compound, symmetry, system, method, remark, mean atomic volume [Å3/atom], experimental value
rhombohedral AlNbC, "R3m, rhombohedral", -, PBEsol, -, 12.5, -
CsCl-type CsBr, Pm-3m, -, PBE, -, 39.7, -
antifluorite potassium telluride, -, -, PBEsol+D3(BJ), -, 41.5, volume = 45.15 Å³/atom (diffraction)
NaN3, R-3m, +3% uniaxial strain along [11-20], r2SCAN, "doubtful: the cells may differ in a second way, such as a distortion that only some of them made, so their differences needn't come from the stated change", 13.9, -
tetragonal NiSi3P4, "I-42m, tetragonal", +1% biaxial strain in the (001) plane, LDA, -, 17.1, unstrained NiSi3P4 (I-42m): volume = 17.22 Å³/atom (diffraction)
Zn4Te3Se, P-43m, -, PBEsol, -, 26.5, -
tetragonal AgRh, "P4/mmm, tetragonal", -, LDA, doubtful, 14.7, -
trigonal ordered Sn0.25Si0.75, "P3m1, trigonal", -2% biaxial strain in the (0001) plane, LAK, -, 23.3, -
rock-salt LaSb, Fm-3m, -, PET-OMAD-S (machine-learned potential), -, 34.1, volume = 34.17 Å³/atom (diffraction)
aluminum antimonide, -, -, revPBE+D3, -, 29.7, volume = 28.86 Å³/atom (diffraction)
rock-salt TaC, Fm-3m, -, r2SCAN, -, 11.1, volume = 11.04 Å³/atom (diffraction)
wurtzite InN, P63mc, +1.2% biaxial strain in the (0001) plane, PBEsol, -, 15.6, unstrained InN (P63mc): volume = 15.39 Å³/atom (diffraction)
α-cesium chloride, "Pm-3m, cubic", -, LDA, -, 31.1, volume = 35.04 Å³/atom (diffraction)
gallium antimonide, -, -1.2% biaxial strain in the (001) plane, PBE+D3, -, 29.0, -
tetragonal ordered In0.25Ga0.5Al0.25P, "P-4m2, tetragonal", -, PBEsol, -, 21.4, -
GaBAs2, R3m, -0.75% biaxial strain in the (0001) plane, PBE+D4, -, 17.9, -
cubic ordered Sr0.75Ca0.25, "Pm-3m, cubic", -, PET-OMAD-S (machine-learned potential), -, 48.8, -
cubic strontium hexaboride, "Pm-3m, cubic", -, PBE, -, 10.5, -
gamma-cuprous bromide, "F-43m, cubic", -, PBE, -, 23.5, volume = 23.09 Å³/atom (diffraction)
purple plague (AuAl2), Fm-3m, -, PBE+D3(BJ), -, 17.9, volume = 18.00 Å³/atom (diffraction)
WC-type niobium mononitride, -, -, optB88-vdW, -, 11.1, volume = 10.44 Å³/atom (diffraction)
orthorhombic ordered Sr0.5Ca1.5ZnN2, "Amm2, orthorhombic", -, PBEsol, -, 16.5, -
L12 YIn3, -, at 4 GPa, LDA, -, 21.9, YIn3 (Pm-3m) at ambient pressure: volume = 24.33 Å³/atom (diffraction)
tetragonal Hf2TiNbN4, "I-4m2, tetragonal", -, r2SCAN, -, 10.9, -